First-principles data

We ran DFT-PBEsol on Al$_{5}$P$_{3}$As$_{2}$ (space group R3m) (+1.2% biaxial strain in the (0001) plane) (remark: without LO-TO splitting) and found that its highest phonon wavenumber at q = 0 (without LO–TO splitting) is 453 cm-1.
When Hf3Si5C8 (space group P3m1) is calculated with PET-MAD-S 1.6 (machine-learned potential), the B$_{0}$ is 177 GPa.
Experiment gives unstrained KNbO3 (Amm2) a static permittivity of 700 (293 K, approximate value). When KNbO3 (space group Amm2) (-1.6% biaxial strain in the (010) plane) is calculated with DFT-PBEsol, the total (electronic + ionic) dielectric constant is 51.1.
We ran SevenNet-l3i5 (machine-learned potential) on Ti$_{4}$V$_{2}$C$_{3}$ (space group P31m) (remark: doubtful: the cell is unstable against strain in DFT) and found that its B$_{0}$ is 174 GPa.
We ran DFT (LDA) on TaRh$_{2}$Cu (space group P4/mmm) and found that its mean atomic volume is 13.6 Å³ per atom.
We ran MS0 on SrMgZn$_{2}$Ge$_{2}$ (space group P$\bar{3}$m1) (remark: doubtful: it includes the strain energy of another functional's geometry) and found that its formation energy per atom is -0.33 eV atom⁻¹.
When La$_{2}$CN$_{2}$O$_{2}$ (space group P$\bar{3}$m1) is calculated with MS0, the calculated band gap E$_{g}$ is 4.21 eV.
As measured, unstrained Li2O (Fm-3m) has a volume of 8.19 Å³/atom (diffraction). When α-Li$_{2}$O (+0.8% biaxial strain in the (110) plane) is calculated with DFT (LDA), the mean atomic volume is 7.9 Å³ per atom.